Simulation summary

NaGaPbO4 (I-4) by DD-r2SCANH -> calculated electronic band gap 3.98 eV
4H-SnS2 by DFT (LDA) -> calculated electronic band gap 1.08 eV; vs observed: band gap = 2.22 eV (4-layer polytype, optical absorption)
Br4 Cs2 Pb1 (C2/m) by DFT (LDA) -> calculated electronic band gap 2.66 eV
Ga1 Li1 S4 Sn1 (I-4) by DFT-HSE06 -> calculated electronic band gap 3.37 eV
O2 Sr1 Zn1 (R-3m) by DD-RSH-CAM+SOC -> calculated electronic band gap 5.56 eV; vs observed: O2 Sr1 Zn1 (Pnma): band gap = 3.95 eV (nanostructure, optical absorption edge)
Be1 Hg1 Mg2 Se4 (R3m), in the unit cell of BeHgMg2S4 by GW (G0W0 from r2SCAN) -> calculated electronic band gap 2.34 eV
B1 Ga1 P2 (P3m1) by DFT-HSE06 -> calculated electronic band gap 1.08 eV
Al3 Ga3 S3 Se1 Te2 (P31m) by HSE06+D3(BJ) -> calculated electronic band gap 1.75 eV